First-principles data

ordered Mg0.5Cd0.5S (P3m1); LDA; calculated lowest direct band-gap energy E_dir 1.755 eV
3R-NbSe2 (R3m), under biaxial strain of -3% in the (0001) plane; optB88-vdW; volume per atom 21.9 Å³ per atom [experiment: unstrained NbSe2 (R3m): volume 21.62 Å³/atom (diffraction)]
ordered In0.5Ga0.5P0.5As0.5 (Pmm2); PBE; volume per atom 25.5 Å³ per atom
ordered In0.4Ga0.6P0.6As0.4 (Cm), -2.25% equibiaxial strain in (100), other strain components zero; PET-OMAD-S+D3(BJ) (machine-learned potential); elastic strain energy 12.88 meV/atom; average in-plane stress (tensile positive) -4.272 GPa
Zr2HfO6 (C2), -2.4% uniaxial strain parallel to [100]; PBE; m_e* 0.64 mₑ
SnGeSe2, sheet, +1.2% biaxial strain in its plane; rev-vdW-DF2; conduction band minimum below the vacuum level 4.12 eV
TiO2 (P3_221), +0.8% uniaxial strain parallel to [1-100]; r²SCAN; elastic strain energy 0.142 meV/atom; uniaxial tensile stress (negative in compression) 0.399 GPa
NaTaN2 (R-3m), +4.5% biaxial strain in the (0001) plane; PBEsol; volume per atom 12.7 Å³ per atom
PdTiZr2Si4 (Pm); PBE; calculated energy band gap 0.00 eV
Zn2MgO3 (P3m1); r²SCAN; volume per atom 11.8 Å³ per atom
marcasite-type OsSb2, +2% strain along [100], no Poisson relaxation; PBEsol (remark: doubtful: the gap is so narrow that the bands may be inverted); m_e* 0.65 mₑ
B1 CsBr, -4.5% equibiaxial strain in (001), other strain components zero; r²SCAN; elastic strain energy 25.57 meV/atom; average in-plane stress (tensile positive) -2.115 GPa
Al2NiTa (I-4m2), -4.5% uniaxial strain parallel to [001]; EAM (force field) (remark: doubtful: it relaxed to a cell whose proportions differ from the given one's by over 8%); elastic strain energy 3.037 meV/atom; uniaxial tensile stress (negative in compression) -1.401 GPa
LiVI2F (P2/m); LDA; total magnetic moment per atom 0.00 μB per atom
HfTi3Si4 (Pmmm), +4.5% biaxial strain in the (010) plane, other dimensions held; SevenNet-l3i5 (machine-learned potential); elastic strain energy 54.91 meV/atom; average in-plane stress (tensile positive) 11.42 GPa
PtAgCuAl (Pmmm), -0.5% uniaxial strain along [010]; MACE-MPA-0 (machine-learned potential); elastic strain energy 0.093 meV/atom; uniaxial tensile stress (negative in compression) -0.396 GPa
KBr (Pm-3m); WC; hole eff. mass (directional harmonic avg.) 1.023 mₑ
AlScY2O6 (P4/mmm); PBE; m_e* 0.51 mₑ
VSe2, two-dimensional crystal, biaxial strain ε_∥ = +1.5%; PBEsol (remark: not the ground state); total magnetic moment per atom 0.15 μB per atom
Al3GaSb2As2 (Cmm2), +3.6% biaxial strain in the (001) plane; PBEsol (remark: doubtful: the gap is so narrow that the bands may be inverted); hole eff. mass (directional harmonic avg.) 0.086 mₑ
ordered Sc0.4Ga0.2Al0.4N (Imm2); LDA; E_form -1.61 eV per atom
CsSi (I41/acd); HSE06@PBE; calculated lowest direct band-gap energy E_dir 1.631 eV
HgCdSSe (P3m1); Stillinger-Weber (force field); C44 25.11 GPa; Poisson's ratio (Hill) 0.297; v_L (polycrystal) 3.801 km s⁻¹; transverse wave speed c_T in a polycrystalline solid 2.042 km s⁻¹; elastic-constant Debye temperature T_D 228.1 K
VK3B2O6 (Pnnm); r²SCAN; total magnetic moment per atom 0.17 μB per atom